{"formula": "AgCl6CuTl2 (100)", "sg": "I4/mmm", "case": "13.7-Å-thick slab", "xc": "DFT-LDA", "remark": "doubtful: it includes the strain energy of another functional's geometry", "surface energy [J/m²]": 0.3}
{"formula": "Ag3C6KRb2", "sg": "C2/m", "xc": "TM", "hole mass (harmonic mean over directions) [m_e]": 1.019, "energy of mixing from KAgC2 and RbAgC2 in the P4/mmm structure [meV/atom]": 2.849}
{"formula": "Al4N8Sc3Y", "sg": "Cm", "xc": "r2SCAN+D3(BJ)-ATM", "formation energy [eV per atom]": -1.7}
{"formula": "Cu19Pd", "sg": "P4/mmm", "xc": "DFT (PBEsol)", "elastic constant C33 [GPa]": 209.9, "elastic constant C44 [GPa]": 99.92, "Poisson's ratio (Hill average)": 0.338}
{"formula": "MgPdNiIn", "sg": "F-43m", "xc": "SCAN", "density of states within about 0.4 eV of the Fermi level [states/eV per atom]": 0.501}
{"formula": "Au2Cu2SbSn", "sg": "I4mm", "xc": "DFT (PBEsol)", "formation energy [eV per atom]": -0.1}
{"formula": "Rh3Ta", "sg": "R-3m", "xc": "PET-MAD-S 1.6 (machine-learned potential)", "formation energy [eV per atom]": -0.6}
{"formula": "Al3CuLa2Zn4", "sg": "P-4m2", "case": "neutral antisite aluminum on the lanthanum sublattice, 30-atom cell, chemical potentials of the pure elements", "xc": "HSE06 hybrid DFT", "remark": "doubtful: it includes the strain energy of another functional's geometry", "formation energy [eV]": 3.6}
{"formula": "zinc-blende ZnSe", "sg": "F-43m", "case": "Pt substituting for Zn, 1 in 16", "xc": "r2SCAN+rVV10", "net spin moment of the cell [μB]": 2, "largest spin moment on one atom [μB]": 0.817}
{"formula": "BiCa5Si2", "sg": "Fmmm", "case": "neutral calcium monovacancy (9-fold site), 32-atom cell, chemical potentials of the pure elements", "xc": "HSE06 hybrid DFT", "remark": "doubtful: it includes the strain energy of another functional's geometry", "formation energy [eV]": 1.6}
{"formula": "A15 Cr3Ir", "case": "indium replacing iridium, 1 out of 8", "xc": "r2SCAN meta-GGA", "density of states within about 0.4 eV of the Fermi level [states/eV per atom]": 1.206}
{"formula": "MgP2Pd5Y", "sg": "P4/mmm", "xc": "r2SCAN meta-GGA", "formation energy [eV per atom]": -0.9}
{"formula": "Ni5Pd2Pt2 (100)", "sg": "C2/m", "case": "10.4-Å-thick slab", "xc": "r2SCAN meta-GGA", "magnetic moment [μB per atom]": 0.6}
{"formula": "Si2Te3", "case": "aluminum replacing silicon (4-fold site) in a sheet, 1 out of 16", "xc": "HSE06 hybrid DFT", "remark": "doubtful: it includes the strain energy of another functional's geometry", "substitution energy [eV]": -0.4}
{"formula": "N2OZr2 (110)", "sg": "C2/m", "case": "11.7-Å-thick slab", "xc": "r2SCAN meta-GGA", "surface energy [J/m²]": 2.0}
{"formula": "Cs2H6InNa", "sg": "Fm-3m", "case": "barium replacing cesium, 1 out of 8", "xc": "r2SCAN meta-GGA", "lattice constant a [Å]": 8.836, "mean distance from the doped site to its 12 nearest neighbours [Å]": 2.947, "change in volume per atom [%]": -0.633}
{"formula": "AsF5Fr2O (100)", "sg": "I4mm", "case": "6.4-Å-thick slab", "xc": "HISS", "ionization energy [eV]": 7.6}
{"formula": "TeZn (100)", "sg": "P42/mnm", "case": "18.5-Å-thick slab", "xc": "bond-order (force field)", "surface energy [J/m²]": 0.5, "experimental value": "TeZn (F-43m): surface energy = 0.56 J/m² ((110) face, fracture energy, fracture experiments)"}
{"formula": "CuHf6Zn5", "sg": "C2/m", "case": "neutral hafnium monovacancy (next to 1 Cu and 7 Zn), 24-site supercell", "xc": "r2SCAN meta-GGA", "mean outward shift of the defect site's first shell of neighbours [Å]": -0.371, "largest shift of a host atom [Å]": 0.486}
{"formula": "cubic perovskite FeO3Sr", "xc": "DFT (PBEsol)", "magnetic moment [μB per atom]": 0.7, "experimental value": "saturation moment per atom = 0.7 μB (in a saturating field, 4 K, pulsed-field magnetization along [111])"}
{"formula": "Cl5Cs2OTa", "sg": "I4mm", "case": "neutral copper in an interstitial position, 36-site supercell", "xc": "HSE06 hybrid DFT", "calculated widest gap near the Fermi level [eV]": 3.563, "calculated gap between filled and empty levels [eV]": 0.000}
{"formula": "Sn2TiO4", "sg": "P42/mbc", "case": "Mo substituting for Sn, 1 in 8", "xc": "r2SCAN meta-GGA", "net spin moment of the cell [μB]": 4}
{"formula": "CuEuGa3 (100)", "sg": "I4mm", "case": "4.2-Å-thick slab", "xc": "HSE06 hybrid DFT", "remark": "not the ground state", "magnetic moment [μB per atom]": 1.5}
{"formula": "CoFePt2", "sg": "Cmmm", "case": "ruthenium replacing iron, 1 out of 8", "xc": "r2SCAN meta-GGA", "density of states within about 0.4 eV of the Fermi level [states/eV per atom]": 0.653, "spin polarisation near the Fermi level [%]": -45.19, "net spin moment of the cell [μB]": 46.89, "largest spin moment on one atom [μB]": 3.407}